DFT results

## Al3PAs2 in P3m1, no. 156
revTPSS results
computed band-gap energy: 1.40 eV

## HfTa2NbN4 in P-6m2, P-6m2 order with 20% unlike pairs
DFT (PBE) results
computed band-gap energy: 0.00 eV

## B5NP2As2 in R3m, no. 160
PET-MAD-S 1.6 (machine-learned potential) results
E_form: -0.14 eV/atom

## Zn2CoO3 in Cm, no. 8
r2SCAN meta-GGA results
magnetic moment: 0.00 Bohr magnetons per atom

## Ni3Co2Si10 in R-3m, no. 166, [0001] axis strained by +1.5%, remaining dimensions unchanged
DFT-LDA results
D(E) averaged from about 0.4 eV below to about 0.4 eV above EF: 0.190 states/eV per atom

## rock-salt CdSe, starting from the halite prototype
PBE+D4 results
remark: doubtful
D(E) averaged from about 0.4 eV below to about 0.4 eV above EF: 0.169 states/eV per atom

## CsAlO2 in Fd-3m
RPBE results
atomic volume: 17.9 A^3/atom
experiment: volume = 16.60 Å³/atom (diffraction)

## alpha-HgS
PET-OMat-S (machine-learned potential) results
remark: doubtful: it includes the strain energy of another functional's geometry
E_form: -0.11 eV/atom
experiment: formation enthalpy = -58.16 kJ/mol, or -0.3014 eV/atom (298 K, red form)